Benchmark for vacancy-ordered double perovskite Cs2TeCl6

Band gap
- calculated, DFT (r2SCAN): 2.89 eV
- calculated, GW (G₀W₀@PBEsol): 4.21 eV
- calculated, an optimally tuned hybrid with spin-orbit coupling: 4.31 eV
- calculated, DFT (PBE): 2.71 eV
- calculated, mBEEF: 3.01 eV
- calculated, G0W0 with spin-orbit coupling: 4.29 eV
- calculated, revTPSS: 2.73 eV
- calculated, DFT (LDA): 2.48 eV
- calculated, MS2: 2.87 eV
- calculated, GW (G₀W₀@PBE): 4.22 eV
- calculated, MS-PBEl: 3.05 eV
- calculated, vdW-DF2: 2.29 eV
- calculated, mBJ: 3.23 eV
- calculated, PBEsol+D3: 2.62 eV
- expt.: 2.51 eV (optical gap, powder, optical absorption edge)

Density
- calculated, hybrid DFT (HSE06): 3.26 g/cm³
- calculated, DFT (r2SCAN): 3.41 g/cm³
- calculated, r²SCAN+rVV10: 3.6 g/cm³
- calculated, DFT (PBEsol): 3.545 g/cm³
- calculated, rev-vdW-DF2: 3.56 g/cm³
- calculated, DFT (PBE): 3.159 g/cm³
- calculated, HSEsol: 3.49 g/cm³
- expt.: 3.51 g/cm³ (cubic)

Volume
- calculated, rev-vdW-DF2: 31.42 Å³/atom
- calculated, hybrid DFT (HSE06): 34.3 Å³/atom
- calculated, DFT (PBE): 35.23 Å³/atom
- calculated, DFT (LDA): 28.29 Å³/atom
- calculated, mBEEF: 34.32 Å³/atom
- calculated, LC-ωPBE: 33.37 Å³/atom
- calculated, vdW-DF2: 33.87 Å³/atom
- calculated, MS-PBEl: 37.87 Å³/atom
- calculated, DFT (PBEsol): 31.49 Å³/atom
- calculated, PET-OMAD-S+D3(BJ) (machine-learned potential): 28.97 Å³/atom
- calculated, DFT (r2SCAN): 32.58 Å³/atom
- calculated, BLYP: 38.28 Å³/atom
- calculated, MACE-MPA-0 (machine-learned potential): 36.02 Å³/atom
- calculated, PET-OMat-S (machine-learned potential): 35.52 Å³/atom
- expt.: 31.69 Å³/atom (diffraction)
- expt.: 31.65 Å³/atom (diffraction)